Computed values

- BaAl2O(BO3)2 in R32, no. 155: rev-vdW-DF2 computed band-gap energy 4.48 eV; vs expt.: optical gap = 6.19 eV
- Ba(ClO4)2 in Fddd, no. 70: HSE computed band-gap energy 8.12 eV
- Ba3Sc2F12 in P4/mbm, no. 127: r²SCAN computed band-gap energy 6.85 eV
- NbSiO4 in I4_1/amd, no. 141: HSE computed band-gap energy 2.27 eV
- melilite-type Ho2Be2GeO7: HSE (remark: 4f levels left out) computed band-gap energy 6.37 eV
- TmCuTe2 in P3m1, no. 156: r²SCAN (remark: 4f levels left out) computed band-gap energy 0.89 eV
- AlSbO3 in P2_1/c, no. 14: HSE computed band-gap energy 3.55 eV
- elpasolite K2LiInF6: DD-r2SCANH with spin-orbit coupling computed band-gap energy 11.54 eV
- SrGa2Br6 in R3, no. 146: r2SCAN+rVV10 computed band-gap energy 3.58 eV
- CaMn2O4 marokite: r²SCAN computed band-gap energy 1.98 eV
- Mo2AlC MAX phase in P63/mmc: r²SCAN computed band-gap energy 0.00 eV
- IrVO5 in C2/c, no. 15: r2SCANh computed band-gap energy 0.91 eV
- Mg3WN4 in Pmn2_1, no. 31: HSE computed band-gap energy 4.88 eV
- NaH2AsO4·H2O in P212121: HSE computed band-gap energy 6.13 eV
- Be2Sn2AsP3 in C2: HSE computed band-gap energy 1.46 eV
- Mg3WO6 in R-3: r2SCAN+U computed band-gap energy 3.88 eV